DFT results

1. L12 GaPt3: r2SCAN average volume per atom 15 Å3/atom [experiment: GaPt3 (P4/mbm): volume 14.76 Å³/atom (diffraction)]
2. Re3CN (P63mc): r2SCAN average volume per atom 11 Å3/atom
3. Sc2Cu2In (P4/mbm): r2SCAN average volume per atom 18 Å3/atom
4. La3V2O8(AsO4) (C2/c): r2SCAN average volume per atom 13 Å3/atom